DFT-PBE gives alumotantite (AlTaO$_{4}$) ((100)-plane biaxial strain: -2%) an average electron effective mass of 0.92 mₑ. PET-OMAD-S (machine-learned potential) predicts that Ge3Si13 in Cm (+0.8% biaxial strain in the (001) plane) has an E(ε) − E(0) of 1.199 meV atom⁻¹ and an avg. in-plane stress (+ = tension) of 1.189 GPa. SevenNet-0 (machine-learned potential) gives Ni$_{3}$Cu$_{5}$ in P2/m a volume per atom of 11.4 Å³/atom. MACE-MPA-0 (machine-learned potential) predicts that Nb2MnB2 in P4/mbm (remark: without LO-TO splitting) has a highest phonon wavenumber at q = 0 (without LO–TO splitting) of 665 cm-1. rev-vdW-DF2 predicts that GeScSbTe$_{4}$ in R3m ((0001)-plane biaxial strain: +0.8%) has an E(ε) − E(0) of 0.787 meV atom⁻¹ and an avg. in-plane stress (+ = tension) of 0.555 GPa. DFT (LDA) predicts that Ag2SnBr6 in Fm-3m has a minimum optical phonon frequency ω$_{min}$ at the Γ point (imaginary modes negative) of -109.2 cm-1. DFT-PBE predicts that SrGa$_{2}$In$_{2}$ in Imm2 has a lattice constant a of 4.593 Å, a lattice parameter b of 4.892 Å, a c lattice constant of 11.63 Å, a crystal density of 5.803 g cm⁻³, a nearest-neighbor distance averaged over all atoms of 2.890 Å and a shortest bond length from In to its first coordination sphere of 2.690 Å. PBE+U predicts that K$_{3}$MnGe$_{2}$O$_{7}$ in C2/c has a lattice constant a of 8.610 Å, a lattice parameter b of 18.16 Å, a c lattice constant of 7.015 Å and an interaxial angle β in the conventional cell of 122.1 °. Experiment gives Co (cubic close-packed (fcc), nanocrystalline, Fm-3m) an ordered moment of 1.8 μB (film, 21.6 nm, for Co, 300 K, SQUID magnetometry). DFT-r2SCAN predicts that Co in Fm-3m has an average DOS within approximately ±0.2 eV of the Fermi level of 0.650 states/eV per atom, an average band velocity magnitude at E$_{F}$ of 5.385 10⁵ m/s, a spin polarisation near the Fermi level of -60.30 % and a maximum local spin moment of 1.915 Bohr magnetons. DFT-PBEsol gives a sheet of In$_{2}$GaSe$_{4}$ (-1.5% in-plane biaxial strain) (remark: doubtful) a work function φ of 4.13 eV. GFN1-xTB (tight binding) predicts that W4S3Se4Te in Cm (+0.8% uniaxial strain along [010]) (remark: doubtful: it relaxed to a cell whose proportions differ from the given one's by over 8%) has a volume per atom of 18.3 Å³/atom. In experiments on unstrained MgO (rocksalt, Fm-3m), the highest zone-centre phonon is 396 cm⁻¹ (single crystal, 300 K, infrared spectroscopic ellipsometry). rigid-ion Morse (force field) gives wurtzite MgO ((10-10)-plane biaxial strain: -1%) (remark: without LO-TO splitting) a highest phonon wavenumber at q = 0 (without LO–TO splitting) of 613 cm-1. DFT-PBE predicts that a sheet of Cr2IBr5 (+1% biaxial strain in its plane) has a maximum local spin moment of 2.913 Bohr magnetons. DFT (LDA) predicts that ordered Ga$_{2}$S$_{1.5}$Te$_{1.5}$ in Immm (at 2 gigapascals) has a volume per atom of 20.5 Å³/atom. PBE+D3 gives HgMg2S3 in P63mc a formation energy of -1.23 eV per atom. DFT-PBE predicts that SrZnVO$_{4}$ in I4mm has a formation energy of -2.06 eV per atom. DFT-PBEsol gives ordered Hf$_{0.5}$Zr$_{0.5}$Mo$_{2}$ in F-43m (at 15 gigapascals) a minimum optical phonon frequency ω$_{min}$ at the Γ point (imaginary modes negative) of 153.6 cm-1. DFT-PBEsol predicts that La$_{2}$ZnSiO$_{6}$ in P4/mmm has a formation energy of -2.86 eV per atom. DFT-PBEsol predicts that Ti$_{2}$GaSeS$_{2}$ in C2 ([010] axis strained uniaxially by +2.4%) has a lattice constant a of 7.444 Å, a lattice parameter b of 6.074 Å, a c lattice constant of 4.618 Å, a crystal density of 5.204 g cm⁻³, a nearest-neighbor distance averaged over all atoms of 2.468 Å and a shortest bond length from Ga to its first coordination sphere of 2.461 Å. When La2TeO6 (P212121) is measured, the band gap is 4.3 eV (powder, diffuse reflectance). GW (G0W0 from PBEsol) predicts that La$_{2}$TeO$_{6}$ in R-3 has a calculated E$_{g}$^dir of 6.194 eV. WC predicts that MnCoS$_{2}$ in R-3m has a net magnetization of 1.11 Bohr magnetons per atom. DFT-PBE predicts that Sn$_{3}$PtS$_{8}$ in R-3m (remark: doubtful) has a mean high-frequency relative permittivity of 7.514 and a polarization-averaged long-wavelength refractive index of 2.741. DFT-r2SCAN predicts that AlNbO$_{4}$ in Cmmm (remark: without LO-TO splitting) has a highest phonon wavenumber at q = 0 (without LO–TO splitting) of 838 cm-1. EAM (force field) gives ordered Mo$_{0.875}$W$_{0.125}$ in Im-3m ([001] axis strained uniaxially by -3%) a volume per atom of 15.5 Å³/atom.